* Ni3SnZn2 in P-3m1, #164: LDA density of states within about 0.2 eV of the Fermi level 0.504 states/eV per atom
* N4Nb3Ta in C2/m, #12: PBEsol formation energy -1.35 eV/atom
* MnS6Y2Zr in R3, #146, +0.8% biaxial strain in the (10-10) plane: HSE06 volume 23.1 Å³/atom
* CrMoPt2Ti4 in P4/mmm, #123: PBEsol (remark: without LO-TO splitting) highest zone-center phonon frequency 333 cm-1
* C10H16N2O8Pd in P1, #1, at 1 GPa: GW (G0W0 from r²SCAN) calculated band gap 5.44 eV
* O2Sn in Pbca, #61: rigid-ion Morse (force field) shear modulus (Hill average) 95.20 GPa, Young's modulus (Hill average) 244.7 GPa, Poisson's ratio (Hill average) 0.285, longitudinal speed of sound in a polycrystal 6.868 km/s, transverse speed of sound in a polycrystal 3.767 km/s, elastic Debye temperature 539.7 K; vs measured: O2Sn (P42/mnm): shear modulus 98 GPa (polycrystal, 293 K), Young's modulus 263 GPa (298 K), Poisson's ratio 0.29 (298 K), transverse speed of sound 3.809 km/s (single crystal, Voigt-Reuss-Hill average of ultrasonic elastic constants); O2Sn (rutile, P42/mnm): longitudinal speed of sound 6.91 km/s (polycrystal), Debye temperature 563 K
* PdSe2 in Pnnm, #58: rVV10 volume 21.8 Å³/atom; vs measured: PdSe2 (Pbca): volume 21.20 Å³/atom (diffraction)
* Au2Fe4Pt in Cmmm, #65: PBEsol volume 13.9 Å³/atom
* C2H6Zn in P21/c, at 0.5 GPa: HSE06+D3(BJ) (remark: doubtful) hole mass (harmonic mean over directions) 1.912 m_e
* Pb2Po2S3Sc2 in P-3m1, #164: rVV10 lowest optical phonon at the zone centre (negative if imaginary) 13.81 cm⁻¹
* EuGeLi2S4 in I-42m, #121, +0.75% biaxial strain in the (100) plane: HSE06 largest spin moment on one atom 6.715 μB
* AgCuFe2O4 in P-6m2, #187: SevenNet-l3i5 (machine-learned potential) elastic constant C44 19.40 GPa, Poisson's ratio (Hill average) 0.365, longitudinal speed of sound in a polycrystal 5.655 km/s, transverse speed of sound in a polycrystal 2.607 km/s, elastic Debye temperature 378.2 K
* CoNi2PdSi4 in Pm, #6, +3% biaxial strain in the (001) plane, other dimensions held: r²SCAN calculated band gap 0.00 eV
* CsKNb2O6 in Amm2: MS0 hole mass (harmonic mean over directions) 1.845 m_e
* HgSb2 in P-3m1, #164: TM volume 27.4 Å³/atom
* Mg2ScAs2 in P-3m1, -3% biaxial strain in the (10-10) plane: HSE06+D3(BJ) density of states within about 0.2 eV of the Fermi level 0.346 states/eV per atom, energy relative to the unstrained cell 12.90 meV/atom, mean in-plane stress, positive in tension -3.746 GPa